According to PBEsol, LiIrNiGa (#44) has an average volume per atom of 12.0 Å^3/atom.
According to r2SCAN, ZrVCr₄ (#216) has an average volume per atom of 13.7 Å^3/atom.
According to SOGGA, ZrFeIrIn (F-43m) has an average volume per atom of 15.8 Å^3/atom.
According to HSE06, Zr₂TiAu (#123) (biaxially strained by -1.6% in the (100) plane) has an average volume per atom of 19.7 Å^3/atom.
According to r²SCAN+D3(BJ)-ATM, zinc gallate (#63) has an average volume per atom of 9.4 Å^3/atom.
At the HSE06 level, TiRu2PtAl2 (Cmmm) shows an average volume per atom of 13.8 Å^3/atom.
At the LDA level, Y₄Al₃GaO₁₂ (#2) shows an average volume per atom of 10.1 Å^3/atom.
At the r²SCAN+D3(BJ) level, HfPt₄Se₉Te (#156) (biaxially strained by +2.4% in the (0001) plane) shows an average volume per atom of 22.5 Å^3/atom.
According to HSE06, CsCu₂RhCl₆ (#148) (at 6 GPa) has an average volume per atom of 22.8 Å^3/atom.
At the r²SCAN+D3(BJ) level, InGa3NAs3 (Pm) (+1% biaxial strain in the (010) plane) shows an average volume per atom of 20.6 Å^3/atom.
At the PBEsol level, LaRhSi₃ (#107) shows an average volume per atom of 17.6 Å^3/atom.
At the LDA level, Ag₂ZnGeSe₂Te₂ (#5) shows an average volume per atom of 26.1 Å^3/atom.
According to r2SCAN, Nb₂W (#164) has an average volume per atom of 17.1 Å^3/atom.
When unstrained Fe3Ga (Pm-3m) is measured, the volume is 12.67 Å³/atom (diffraction). According to HSE06, L12 Fe₃Ga (biaxially strained by -2% in the (001) plane) has an average volume per atom of 12.9 Å^3/atom.
According to PET-MAD-S 1.6 (machine-learned potential), MgCd3SeTe3 (Pmm2) (-2% uniaxial strain along [010]) has an average volume per atom of 32.8 Å^3/atom.
According to PBEsol, YGaAl₃N₅ (#44) (biaxially strained by +1% in the (100) plane) has an average volume per atom of 12.1 Å^3/atom.
At the PET-OMat-S (machine-learned potential) level, BaZn2AlSn (Fmm2) shows an average volume per atom of 24.8 Å^3/atom.
At the PET-OMat-S (machine-learned potential) level, cadmium silicon phosphide chalcopyrite (uniaxial strain ∥ [110]: +3.6%) shows an average volume per atom of 22.0 Å^3/atom.
According to r2SCAN, gamma-germanium nitride (at 5 GPa) has an average volume per atom of 9.7 Å^3/atom.
According to HSE06, Cd₄SnS₅ (#139) (at 0.5 GPa) has an average volume per atom of 21.0 Å^3/atom.
According to TM, Ba6SnS8 (Fm-3m) has an average volume per atom of 33.0 Å^3/atom.
According to OFR2, Na2Bi2O2SSe (P4mm) has an average volume per atom of 18.8 Å^3/atom.
At the HSE06 level, V₂MoCu (#123) shows an average volume per atom of 13.4 Å^3/atom.
At the PBEsol level, CuPS₃ (#136) shows an average volume per atom of 20.4 Å^3/atom.
Measurements on unstrained YC2 (I4/mmm) find a volume of 13.95 Å³/atom (diffraction). At the r2SCAN level, tetragonal yttrium dicarbide (#139) (uniaxial strain ∥ [110]: -2%) shows an average volume per atom of 13.7 Å^3/atom.
According to PET-OMAD-S (machine-learned potential), KTlSeS (Ima2) has an average volume per atom of 27.0 Å^3/atom.
In experiments on Ba2TeO (P4/nmm), the volume is 31.49 Å³/atom (200 K, diffraction). At the PET-MAD-S 1.6 (machine-learned potential) level, Ba₂TeO (#123) shows an average volume per atom of 34.7 Å^3/atom.
At the LDA level, Ti2TaIr (P42/mmc) shows an average volume per atom of 15.4 Å^3/atom.
At the PET-MAD-S 1.6 (machine-learned potential) level, gallium vanadate (#82) (at 2 GPa) shows an average volume per atom of 15.9 Å^3/atom.
According to HSE12s, HfTiSn2C4 (P3m1) has an average volume per atom of 15.1 Å^3/atom.
According to PBEsol, Ru4CN2O (P2/m) has an average volume per atom of 9.9 Å^3/atom.
At the PBEsol level, Zr₂AgZn (#25) shows an average volume per atom of 18.5 Å^3/atom.